With r2SCAN meta-GGA, we obtain for the strontium cobalt oxide Sr4CoO5 in Pmmn a maximum atomic magnetic moment μ_max of 2.32 μ_B, a μ0M of 0.00 T and an E(lowest non-FM order) − E(FM) of -39.3 meV per magnetic atom.
Calculations on the europium tantalum oxide EuTaO4 in I41/a with r2SCAN meta-GGA (remark: the magnetic order is undecided) yield a maximum atomic magnetic moment μ_max of 5.96 μ_B, a μ0M of 0.00 T and an E(lowest non-FM order) − E(FM) of -0.3 meV per magnetic atom.
Calculations on the strontium lanthanum nickel oxide SrLaNiO4 in Cmmm with r2SCAN meta-GGA yield an E(lowest non-FM order) − E(FM) of -75 meV per magnetic atom.
With r²SCAN+D4, we obtain for C2N4S2 in C2/m a mass per unit volume of 1.89 g/cm3 and a ΔE vs. competing phases of 379 meV per atom.
Calculations on intermetallic Yb4Mg3Ga in Im-3m with r2SCAN meta-GGA yield a rigidity modulus of 25 GPa and an E-modulus of 60 GPa.
Calculations on the rubidium lutetium scandium oxide RbLu2ScO5 in R3m with HSE06 hybrid DFT yield a calculated smallest direct band-gap energy Eg,dir of 4.44 eV.
With r²SCAN+U, we obtain for the copper nickel fluoride CuNiF5 in C2/c an atomic volume of 11.4 A^3/atom.
With r²SCAN+rVV10, we obtain for GdBrCl in P63mc a magnetic moment per atom of 0.00 Bohr magnetons per atom.
With r²SCAN+rVV10, we obtain for Th3O4S2 in P4/nmm a ΔEf of -3.69 eV atom⁻¹.
Calculations on KLuO2 in R-3m with HSE06 hybrid DFT yield a calculated band gap Eg of 5.45 eV.
Calculations on ordered CoI1.5Cl0.5 in P21 with r²SCAN+rVV10 yield a maximum atomic magnetic moment μ_max of 2.36 μ_B, a μ0M of 0.00 T and an E(lowest non-FM order) − E(FM) of -48 meV per magnetic atom.
With r²SCAN+rVV10, we obtain for Na3Mn4AgBi4 in I4mm a magnetic moment per atom of 0.00 Bohr magnetons per atom.
With r2SCAN meta-GGA, we obtain for intermetallic Na8Tl3In3Ga2 in R3m an atomic volume of 23.9 A^3/atom.
With r2SCAN meta-GGA, we obtain for intermetallic ThNi2Be2 in I4/mmm a mass per unit volume of 8.75 g/cm3, an E_coh of 4.88 eV atom⁻¹ and a DOS(EF) of 0.553 per eV per atom.
With r²SCAN+rVV10, we obtain for Tl3InTe3 in P-1 a magnetic moment per atom of 0.00 Bohr magnetons per atom.
With DFT (PBE), we obtain for Sr3Al2Sn2 in Immm a ΔEf of -0.52 eV atom⁻¹.
Calculations on intermetallic NbOs2Ir in P4/mmm with r2SCAN meta-GGA yield a magnetic moment per atom of 0.00 Bohr magnetons per atom.
With r2SCAN meta-GGA, we obtain for the potassium calcium copper phosphide KCaCu2P2 in P63/mmc a mass per unit volume of 3.62 g/cm3, a ΔE vs. competing phases of 5 meV per atom, an E_coh of 3.62 eV atom⁻¹ and a DOS(EF) of 0.19 per eV per atom.
With DD-r²SCANH with spin-orbit coupling, we obtain for the sodium gold fluoride NaAuF2 in R-3m a calculated band gap Eg of 3.79 eV.
Calculations on intermetallic Li2Y2Ag in P4/nmm with DFT (PBE) yield a maximum atomic magnetic moment μ_max of 0.09 μ_B, a μ0M of 0.02 T, a modulus of the electron spin polarization P(EF) of 13 % and an E(lowest non-FM order) − E(FM) of 2 meV per magnetic atom.
With r2SCAN meta-GGA, we obtain for La2Pd2Pb in P4/mbm a mass per unit volume of 9.16 g/cm3, a ΔE vs. competing phases of -44 meV per atom, an E_coh of 4.68 eV atom⁻¹ and a DOS(EF) of 0.52 per eV per atom.
With r2SCAN meta-GGA, we obtain for IrTeO6 in R-3 a magnetic moment per atom of 0.00 Bohr magnetons per atom.
With r2SCAN meta-GGA, we obtain for the gadolinium aluminum germanide Gd2AlGe2 in P4/mbm a bulk modulus K of 81 GPa.
With HSE06 hybrid DFT, we obtain for the lanthanum platinum oxide La2PtO4 in I4/mmm a ΔEf of -2.64 eV atom⁻¹.
With DFT (PBE), we obtain for the lanthanum cobalt silicide LaCoSi in P213 a rigidity modulus of 26.8 GPa and an E-modulus of 73 GPa.
Calculations on the rubidium potassium sulfide Rb2K4S3 in Amm2 with HSE06 hybrid DFT yield a calculated smallest direct band-gap energy Eg,dir of 3.08 eV.
Calculations on the iron osmium oxide FeOs2O6 in C2/m with r²SCAN+U yield an E(lowest non-FM order) − E(FM) of 67 meV per magnetic atom.
With DFT (PBE), we obtain for NaIO3 in Pnma an atomic volume of 15.9 A^3/atom. Measurements on it find a volume of 14.94 Å³/atom (diffraction).
With r²SCAN's bands with HSE06's correction to the gap (without spin-orbit coupling), we obtain for the cesium nickel arsenide Cs2NiAs2 in Cmcm (temperature: 600, doping: 20) a calculated E_CBM − E_VBM of the bands used (negative for an overlap) of 1.58 eV.
Calculations on CoMnO3(OH) in Pm with r2SCAN meta-GGA yield a magnetic moment per atom of 0.00 Bohr magnetons per atom.
With HSE06 hybrid DFT, we obtain for the thallium molybdenum chloride TlMoCl6 in R3 an Eg (HSE06) of 2.02 eV.
Calculations on MnCrGeO6 in P42nm (double counting: following, kelvin: 600) with PBEsol+DMFT at 600 K, paramagnetic yield a paramagnetic bandgap Eg calculated with DMFT of 0.3 eV, a largest long-lived local moment along one axis in paramagnetic DMFT of 2.9 μ_B and a max. local √⟨m_z²⟩ (DMFT) of 3.14 μ_B.